NbVO4 (Pmn2_1, no. 31), +2.25% uniaxial strain along [010] | PBE+U | magnetic moment per atom 0.33 μ_B/atom
BiPO4 (bismuth orthophosphate) (Cmcm, no. 63) | PET-OMat-S (machine-learned potential) | average volume per atom 13.9 Å3/atom; vs experiment: BiPO4 (P21/m): volume 13.44 Å³/atom (diffraction)
Bi3SbSTe5 (P1) | PET-OMat-S+D3(BJ) (machine-learned potential) | formation enthalpy -0.22 eV atom⁻¹
In2NAs (R3m), +0.8% biaxial strain in the (0001) plane | DFT-PBE | unit-cell parameter a 3.969 Å | lattice parameter c 39.55 Å | ρ_calc 5.881 g cm⁻³ | ⟨dNN⟩ 2.352 Å | minimum distance from As to its nearest neighbors 2.573 Å | longest center-to-vertex distance in the As coordination polyhedron 2.693 Å
rutile (titanium(IV) oxide), -1% uniaxial strain along [001] | Buckingham (force field) | strain energy per atom 1.169 meV/atom | longitudinal stress in uniaxial tension (+) or compression (−) -3.706 GPa
Al2B4N5P (Cm, no. 8) | r2SCAN+rVV10 | average DOS within approximately ±0.4 eV of the Fermi level 0.083 states/eV per atom
stishovite (SiO2) (P42/mnm), at 6 GPa | HSE06@PBE | calculated bandgap 7.87 eV; vs experiment: SiO2 (P42/mnm) at ambient pressure: optical gap 8.75 eV (single crystal, 290 K, optical absorption threshold)
Sn6S5Se (Amm2, no. 38), at 1 GPa | DFT (LDA) | calculated bandgap 0.00 eV
Ti4MoN5 (R-3m, no. 166) | DFT-PBEsol (remark: doubtful) | average DOS within approximately ±0.2 eV of the Fermi level 0.410 states/eV per atom
GeBi3SbTe7 (P3m1, no. 156), +2.4% biaxial strain in the (0001) plane | DFT (LDA) (remark: doubtful: the gap is so narrow that the bands may be inverted) | hole effective mass (harmonic mean over directions) 0.096 mₑ
B3N2P (Imm2, no. 44), +3% shear strain between [001] and [100] | PBE+D3 | calculated direct gap Eg,dir 0.837 eV
LiBiO3 (R-3c), on the lattice of LiNbO3 | DFT-PBE (remark: doubtful) | ε∞ (isotropic average) 5.719
Sc2AlN3 (C2/c, no. 15), +1% biaxial strain in the (100) plane | DFT-PBEsol | average volume per atom 10.5 Å3/atom
Fe3Pt2Pd3Ag4 (P2/m, no. 10), on the lattice of Fe3Pt2Pd3Ni4 | DFT-PBEsol | ⟨dNN⟩ 2.584 Å | average of the 12 shortest interatomic distances from the Ag site 2.620 Å
ordered NiGe0.5Si0.5 (Pmn2_1, no. 31) | vdW-DF-C09 | average DOS within approximately ±0.2 eV of the Fermi level 0.295 states/eV per atom
trigonal tellurium, +0.75% biaxial strain in the (10-10) plane | DFT-PBE | calculated bandgap 0.17 eV; vs experiment: unstrained Te (P3121): band gap 0.33 eV
ZrSe2 (zirconium(IV) selenide) (P-3m1, no. 164), -3% uniaxial strain along [11-20] | GFN1-xTB (tight binding) (remark: doubtful: it relaxed to a cell whose proportions differ from the given one's by over 8%; without LO-TO splitting) | maximum zone-center phonon frequency (no LO-TO splitting) 199 cm⁻¹
Cd3Al5 (P2/m) | optB88-vdW | average DOS within approximately ±0.2 eV of the Fermi level 0.365 states/eV per atom
DyCo2Ni (R-3m, no. 166) | DFT-PBE | unit-cell parameter a 4.899 Å | lattice parameter c 24.83 Å
CoNiGeSi (Pmc21) | DFT-PBEsol | unit-cell parameter a 3.233 Å | lattice constant b 5.791 Å | lattice parameter c 5.239 Å | ρ_calc 7.392 g cm⁻³ | ⟨dNN⟩ 2.281 Å | minimum distance from Ge to its nearest neighbors 2.314 Å
VPt2Se4Te2 (P-3m1, no. 164), -2% biaxial strain in the (0001) plane | PBE+D3(BJ) | average volume per atom 21.5 Å3/atom
hexagonal close-packed metallic rhodium, at 3 GPa | GFN1-xTB (tight binding) | lowest optical-branch frequency at the BZ center (negative for an imaginary mode) 95.70 cm⁻¹
Cu2Co3Ni3 (R-3m, no. 166), at 20 GPa | DFT-PBE | unit-cell parameter a 3.879 Å | lattice parameter c 18.93 Å | ρ_calc 9.694 g cm⁻³ | ⟨dNN⟩ 2.362 Å | minimum distance from Ni to its nearest neighbors 2.355 Å | longest center-to-vertex distance in the Ni coordination polyhedron 2.378 Å
Al2O3 (R3m) | AM05 | calculated bandgap 4.06 eV; vs experiment: Al2O3 (phase not stated): band gap 8.8 eV